compound	space group	case	observed	method	remark	top optical phonon [cm-1]
LaSCl	P4/nmm, No. 129	-	-	PBEsol	without LO-TO splitting	282
cubic SrF$_2$	-	at 3 GPa	SrF2 (fluorite, Fm-3m) at ambient pressure: highest zone-centre phonon 383 cm⁻¹ (300 K)	LDA	without LO-TO splitting	320
NaCl-type CsF	-	at 2 GPa	CsF (Fm-3m): highest zone-centre phonon 127 cm⁻¹ (film, far-infrared transmission)	PBE	without LO-TO splitting	127
α-MoB2	P6/mmm	at 10 GPa	-	PBEsol	without LO-TO splitting	885